{"formula": "IrO5Ta", "sg": "P21/c, monoclinic", "xc": "r2SCAN+rVV10", "largest local moment [Bohr magnetons]": 0.29, "net magnetization [T]": 0.00, "absolute spin polarisation at the Fermi level [%]": 0.00, "energy gain of the FM state over the most stable alternative spin configuration [meV per magnetic atom]": -19}
{"formula": "Br7CrIn", "sg": "P-1, triclinic", "xc": "r2SCAN+U+rVV10", "remark": "the magnetic order is undecided", "largest local moment [Bohr magnetons]": 2.92, "net magnetization [T]": 0.13, "energy gain of the FM state over the most stable alternative spin configuration [meV per magnetic atom]": 0.0}
{"formula": "As2FeHf2", "sg": "P63/mmc, hexagonal", "xc": "r²SCAN", "largest local moment [Bohr magnetons]": 1.54, "net magnetization [T]": 0.00, "absolute spin polarisation at the Fermi level [%]": 0.00, "energy gain of the FM state over the most stable alternative spin configuration [meV per magnetic atom]": -68}
{"formula": "C4CrTi3", "sg": "I4/mmm, tetragonal", "xc": "r²SCAN", "largest local moment [Bohr magnetons]": 1.75, "net magnetization [T]": 0.00, "absolute spin polarisation at the Fermi level [%]": 0.00, "energy gain of the FM state over the most stable alternative spin configuration [meV per magnetic atom]": -75}
{"formula": "Zn5Fe5GaGeS16", "sg": "P1", "xc": "r²SCAN", "largest local moment [Bohr magnetons]": 3.73, "net magnetization [T]": 0.49}
{"formula": "Mn2PdPt", "sg": "Cmmm", "xc": "r²SCAN", "largest local moment [Bohr magnetons]": 4.08, "net magnetization [T]": 0.00, "absolute spin polarisation at the Fermi level [%]": 0.00, "energy gain of the FM state over the most stable alternative spin configuration [meV per magnetic atom]": -181, "measured": "Mn2PdPt (alloy, P4/mmm): ordered moment = 4.09 μB (for Mn, 296 K, neutron powder diffraction)"}
{"formula": "Sb4Sr5V", "sg": "P1, triclinic", "xc": "r²SCAN", "largest local moment [Bohr magnetons]": 1.90, "net magnetization [T]": 0.01}
{"formula": "Fe3Ni4", "sg": "I4/mmm, tetragonal", "xc": "r²SCAN", "largest local moment [Bohr magnetons]": 3.10, "net magnetization [T]": 1.69, "absolute spin polarisation at the Fermi level [%]": 62, "energy gain of the FM state over the most stable alternative spin configuration [meV per magnetic atom]": 8}
{"formula": "kagome iron monogermanide", "xc": "r²SCAN", "remark": "the magnetic order is undecided", "largest local moment [Bohr magnetons]": 2.34, "net magnetization [T]": 0.00, "absolute spin polarisation at the Fermi level [%]": 0.00, "energy gain of the FM state over the most stable alternative spin configuration [meV per magnetic atom]": -1, "measured": "ordered moment = 1.5 μB (B35-type hexagonal kagome (CoSn type), single crystal, for Fe, neutron scattering); FeGe (cubic B20, P213): saturation moment per atom = 0.5 μB"}
{"formula": "FeAlSb", "sg": "P3m1", "xc": "r2SCAN+rVV10", "remark": "the magnetic order is undecided", "largest local moment [Bohr magnetons]": 2.72, "net magnetization [T]": 0.46, "absolute spin polarisation at the Fermi level [%]": 17, "energy gain of the FM state over the most stable alternative spin configuration [meV per magnetic atom]": 0.0}
{"formula": "Co4SiY", "sg": "Cmmm, orthorhombic", "xc": "r²SCAN", "largest local moment [Bohr magnetons]": 1.85, "net magnetization [T]": 0.00, "absolute spin polarisation at the Fermi level [%]": 0.00, "energy gain of the FM state over the most stable alternative spin configuration [meV per magnetic atom]": -6, "measured": "Co4SiY (hexagonal CaCu5-type, P6/mmm): ordered moment = 0.56 μB (for Co, 5 K, powder neutron diffraction), saturation moment per atom = 0.4483 μB (powder, 5 K, SQUID magnetisation)"}
{"formula": "O12V7", "sg": "R3c, rhombohedral", "xc": "r2SCAN+U", "largest local moment [Bohr magnetons]": 1.49, "net magnetization [T]": 0.64, "energy gain of the FM state over the most stable alternative spin configuration [meV per magnetic atom]": 6}